Calculated properties

Compound & Symmetry & System & Method & Remark & Result & lab value \\
\hline
TiTaZrSi₆ & P2, #3 & - & DFT (PBEsol) & - & E_f -0.6 eV/atom & - \\
CdSn4Se5 & I4/m & - & PET-MAD-S 1.6 (machine-learned potential) & - & lowest zone-center optical phonon frequency (negative if imaginary) -44.04 cm^-1 & - \\
kesterite-type ZnCu₂GeS₄ & - & (100) biaxial strain, ε = +3% & r2SCAN meta-GGA & without LO-TO splitting & highest optical phonon frequency at Γ 354 cm^-1 & - \\
LaBiCu2O2Te2 & P4mm & - & HSE06 hybrid DFT & - & mean atomic volume 20 Å3/atom & - \\
CN & Pnnm & -0.5% uniaxial strain along [010] & B3LYP & - & mean atomic volume 6 Å3/atom & - \\
La2YC3O9F3 & Amm2 & - & r²SCAN-L & - & mean atomic volume 12 Å3/atom & - \\
GaB₄As₃PSb & P1, #1 & under uniaxial strain of -2.4% in the [100] direction & DFT-LDA & - & theoretical band-gap energy 0.7 eV & - \\
BiCaS₂Br & C2/m, #12 & - & r2SCAN meta-GGA & - & unit-cell edge length a 13.43 Å; unit cell dimension b 4.061 Å; cell parameter along the c axis 10.12 Å; density 4.728 g/cm3; mean distance to the closest neighbouring atom 2.716 Å; cell angle beta (conventional cell) 90.45 degrees & - \\
Ti3Ag5 & Amm2 & - & SCAN+rVV10 & - & mean atomic volume 17 Å3/atom & - \\
FeMn₂Ti₃ & P4/mmm, #123 & - & r2SCAN meta-GGA & doubtful & C13 18.90 GPa; C33 160.3 GPa; C44 61.61 GPa; largest on-site spin moment 2.026 μB; ν_VRH 0.122; polycrystalline longitudinal elastic wave velocity v_l 5.000 km s⁻¹ & - \\
RhAgCaH₆ & F4̄3m, #216 & uniaxial [001] strain of +1.5%, laterally clamped & r2SCAN meta-GGA & - & lowest zone-center optical phonon frequency (negative if imaginary) -53.52 cm^-1; average high-frequency dielectric constant 5.040; isotropically averaged refractive index n(λ → ∞) 2.245; refractive index difference n_e − n_o 0.006 & - \\
Nb2CoAl8 & P4/mmm & - & MACE-MPA-0 (machine-learned potential) & - & bulk modulus B 137 GPa & - \\
Rh₂LaSi₂P & I4/mmm, #139 & - & HSE06 hybrid DFT & - & N(E) within ~0.2 eV of E_F 0.345 states/eV per atom; Voigt–Reuss–Hill shear modulus 31.73 GPa; Young's modulus (Voigt–Reuss–Hill average) 87.36 GPa; C11 206.0 GPa; C12 122.0 GPa; C13 63.92 GPa & - \\
MoSSe & Pnma & - & HSE06 hybrid DFT & - & N(E) within ~0.4 eV of E_F 0.206 states/eV per atom & - \\
cubic MoMgSr₂O₆ & - & - & r²SCAN+D3(BJ) & - & mean atomic volume 12 Å3/atom & MoMgSr2O6 (P-1): volume 12.27 Å³/atom (diffraction) \\
Ag₃YP & P4mm, #99 & - & DFT (PBEsol) & - & mean atomic volume 19 Å3/atom & - \\